First-principles data

Q: What does r2SCAN+rVV10 give for Bi2MgTe4 (Cmc21)?
A: The volume is 33.4 Å³/atom.

Q: What does r2SCAN meta-GGA give for Ni7Cu6AlGe2 (Pmmm)?
A: The volume is 11.3 Å³/atom.

Task: estimate the r2SCAN+rVV10 result for Cd3TeS2 (P3m1).
Answer: volume 28.0 Å³/atom

Q: What does r2SCAN+rVV10 give for CsGaSe2-mC64 (C2/c)?
A: The volume is 31.5 Å³/atom.

Task: estimate the r2SCAN+rVV10 result for Al4Ge9O26Si (P-1).
Answer: volume 8.9 Å³/atom

Task: estimate the r2SCAN+rVV10 result for SrO (Pm-3m).
Answer: volume 14.7 Å³/atom
Experimentally, SrO (Fm-3m) has a volume of 17.19 Å³/atom (298 K, diffraction).

Q: What does r2SCAN meta-GGA give for Ni2Ge (P-62m)?
A: The volume is 11.7 Å³/atom.

Q: What does r2SCAN meta-GGA give for Hf5In5Ru8 (Cmmm)?
A: The volume is 17.3 Å³/atom.

Q: What does r2SCAN meta-GGA give for As4Ge5Si (C2/m)?
A: The volume is 30.4 Å³/atom.

Q: What does r2SCAN meta-GGA give for CoTe3 (R-3)?
A: The volume is 25.1 Å³/atom.

Q: What does r2SCAN meta-GGA give for Nb2O19P3TaTi2 (P1)?
A: The volume is 11.5 Å³/atom.

Task: estimate the r2SCAN meta-GGA result for C9CsNb12O6Ta6 (P-31m).
Answer: volume 14.7 Å³/atom

Task: estimate the r2SCAN meta-GGA result for RuTe2Zr6 (P-62m).
Answer: volume 21.7 Å³/atom

Task: estimate the r2SCAN+rVV10 result for AgAs4InSi2 (I-4).
Answer: volume 23.3 Å³/atom

Task: estimate the r2SCAN meta-GGA result for Br4Li2Sr (C2/m).
Answer: volume 29.1 Å³/atom

Task: estimate the r2SCAN+rVV10 result for FeAlVO4 (Imma).
Answer: volume 10.0 Å³/atom

Q: What does r2SCAN meta-GGA give for Ag3Ti4S8 (R3m)?
A: The volume is 19.4 Å³/atom.

Q: What does r2SCAN meta-GGA give for RhGe (P21/c)?
A: The volume is 15.1 Å³/atom.
Measurements on RhGe (Pnma) find a volume of 15.01 Å³/atom (diffraction).

Q: What does r2SCAN meta-GGA give for AsIrSi (Pmn2_1)?
A: The volume is 16.3 Å³/atom.

Task: estimate the r2SCAN meta-GGA result for Nb5O13Rb (Pbcm).
Answer: volume 13.8 Å³/atom

Task: estimate the r2SCAN+rVV10 result for Co2KNd2Si2 (I4/mmm).
Answer: volume 25.2 Å³/atom

Task: estimate the r2SCAN meta-GGA result for As2CsGe2Ru4Sr (P4/mmm).
Answer: volume 22.0 Å³/atom

Q: What does r2SCAN+rVV10 give for Ba2BeN2O2Si (Pmna)?
A: The volume is 14.0 Å³/atom.

Q: What does HSE06 hybrid DFT give for Al2In3P5 (Imm2)?
A: The volume is 23.4 Å³/atom.

Task: estimate the r2SCAN meta-GGA result for Ca2Pd6Si (R-3m).
Answer: volume 17.5 Å³/atom

Q: What does r2SCAN meta-GGA give for Sm2ScSi2 (P4/mbm)?
A: The volume is 23.3 Å³/atom.

Task: estimate the r2SCAN meta-GGA result for Al6Gd5LaO18 (P2_1/m).
Answer: volume 10.5 Å³/atom

Task: estimate the r2SCANh result for Hg5Cd11P32 (P1).
Answer: volume 23.3 Å³/atom

Q: What does r2SCAN meta-GGA give for C8Lu6Nb3 (P-31m)?
A: The volume is 13.9 Å³/atom.

Task: estimate the r2SCAN+rVV10 result for Pd3PtAs8 (P21/c).
Answer: volume 18.0 Å³/atom

Task: estimate the r2SCAN+rVV10 result for Ba3SnO (Imma).
Answer: volume 32.1 Å³/atom
Experiment gives Ba3SnO (Pm-3m) a volume of 32.34 Å³/atom (diffraction).

Task: estimate the r2SCAN+rVV10 result for Al3AsP2 (Cc).
Answer: volume 21.1 Å³/atom